Calculated properties

Heusler TiCo2Sn / LDA (VWN) (remark: doubtful: the smearing may have much effect on the result) / DOS within ~0.2 eV of EF 0.848 states/eV per atom / Fermi velocity averaged over the Fermi surface 1.935 10⁵ m/s / spin polarization ratio near the Fermi energy -14.64 % / maximum site-projected spin moment 0.821 μB [lab value: ordered moment = 1.03 μB (for Co, Moment per Co)]
Pt2PdNiSi4 (Pm, monoclinic) / PET-OMat-S (machine-learned potential) / modulus of rigidity (Hill average) 62.92 GPa / isotropic Young's modulus in the Voigt–Reuss–Hill (VRH) scheme 167.1 GPa
InAl5 (P2/m, monoclinic) / MACE-MPA-0 (machine-learned potential) / K0 65 GPa
Al4SnO8 (C2/m, monoclinic) / DFT (PBEsol) / atomic volume 10.6 A^3/atom
B2Al2N3P (Pm, monoclinic) / DFT (PBEsol) / density 3.168 g/cc / mean distance to the closest neighbouring atom 1.688 Å / cell length a 4.958 Å / lattice constant b 3.010 Å / c lattice constant 5.218 Å / lattice angle β of the conventional cell 90.01 degrees
Pb2Si (Imm2, orthorhombic) / PET-OMAD-S (machine-learned potential) / enthalpy of formation 0.40 eV atom⁻¹
FeS (Fm-3m) / PET-OMat-S (machine-learned potential) (remark: not the ground state) / atomic volume 14.5 A^3/atom [lab value: FeS (P-62c): volume = 15.09 Å³/atom (diffraction)]
CaPbTi2O6 (P4/mmm, tetragonal) / DFT (PBEsol) / density 6.255 g/cc / mean distance to the closest neighbouring atom 2.085 Å / cell length a 3.875 Å / c lattice constant 7.761 Å / mean Ti-site bond distance (CN = 6) 1.939 Å
BaSr2Ge3O9 (P4/mmm, tetragonal), +1.5% (110) biaxial strain / PET-OMAD-S (machine-learned potential) / atomic volume 11.6 A^3/atom
ZnGeN2 (R3m) / HSE06 hybrid DFT / calculated direct gap Eg,dir 0.437 eV [lab value: ZnGeN2 (orthorhombic, Pna21): band gap = 3.3 eV (direct)]
WSSe (R3m), on the lattice of ReSSe / LAK / calculated direct gap Eg,dir 2.026 eV [lab value: WSSe (alloy, P63/mmc): optical gap = 1.77 eV (1 layer, micro-photoluminescence peak)]
Pt4S5Se3 (Pm, monoclinic) / PBE+D3(BJ) / enthalpy of formation -0.43 eV atom⁻¹
NaLuO2 (R-3m) / PBE0@PBE / calculated direct gap Eg,dir 6.360 eV
SnSiGe2 (P3m1), P3m1 order with 17% unlike pairs / DFT (PBE) / cell length a 4.179 Å / c lattice constant 20.50 Å / density 4.695 g/cc / mean distance to the closest neighbouring atom 2.512 Å
MgZnSe2 (P3m1, trigonal) / SevenNet-l3i5 (machine-learned potential) / elastic constant C44 14.62 GPa
BaCaZr2O6 (P4/mmm) / DFT (PBEsol) / enthalpy of formation -3.31 eV atom⁻¹